Calculated properties

CrAuS₂ (R3̄m, rhombohedral), (112̄0)-oriented surface, film 7.1 angstroms in thickness by GGA-PBE -> electron affinity 4.89 eV
m-zirconium(IV) oxide, (001)-oriented surface, film 10.6 angstroms in thickness by HSEsol (remark: doubtful: the cells may differ in a second way, such as a distortion that only some of them made, so their differences needn't come from the stated change) -> electron affinity 2.81 eV [expt.: ZrO2 (phase not stated): electron affinity = 2.5 eV]
Cd₂MgPAs (P3m1, trigonal), (112̄0)-oriented surface, film 6.3 angstroms in thickness by HSE06@PBE -> electron affinity 4.75 eV
diindium trioxide (C2/c, monoclinic), (001)-oriented surface, film 7.9 angstroms in thickness by r²SCAN -> electron affinity 4.73 eV [expt.: In2O3 (Ia-3): electron affinity = 4.3 eV]
wurtzite zinc monoxide (P6₃mc, hexagonal), (101̄0)-oriented surface, film 8.5 angstroms in thickness by GGA-PBE -> electron affinity 4.77 eV [expt.: electron affinity = 4.6 eV ((10-10) face)]
Janus PtSSe, atomically thin sheet, layer count 1 by r²SCAN (remark: doubtful) -> electron affinity 4.89 eV
ordered SnS₀.₅Se₀.₅ (R3̄m, rhombohedral), (112̄0)-oriented surface, film 8.3 angstroms in thickness by HSE06 -> electron affinity 3.61 eV
AlAuAsBr (Cc, monoclinic), (010)-oriented surface, film 18.2 angstroms in thickness by r2SCAN+D4 -> electron affinity 3.42 eV
In2GaAlSb4 (Cm), (010) surface, 9.1 Å film by PW91 -> electron affinity 3.71 eV
Bi₃SbTe₆ (Cm, monoclinic), atomically thin sheet, number of layers: 3 by PBE+D4 (remark: doubtful) -> electron affinity 4.48 eV
AuYS2 (P3m1), (11-20) surface, 11.0 Å film by PBEsol0 -> electron affinity 2.76 eV
TiZrN₂O (Cc, monoclinic), (010)-oriented surface, film 10.8 angstroms in thickness by GGA-PBEsol -> electron affinity 4.34 eV
magnesium dioxide (R3̄m, rhombohedral), (112̄0)-oriented surface, film 4.8 angstroms in thickness by GGA-PBEsol -> electron affinity 2.23 eV
theta-Al2O3 (C2/m), (100) surface, 11.5 Å film by GGA-PBE -> electron affinity 2.62 eV [expt.: Al2O3 (amorphous): electron affinity = 3 eV]
diaspore (HAlO₂) (Pnma, orthorhombic), (110)-oriented surface, film 4.1 angstroms in thickness by PBE+D4 -> electron affinity 2.60 eV
hafnium(IV) carbide (P6₃mc, hexagonal), (112̄0)-oriented surface, film 9.4 angstroms in thickness by GGA-PBE -> electron affinity 2.78 eV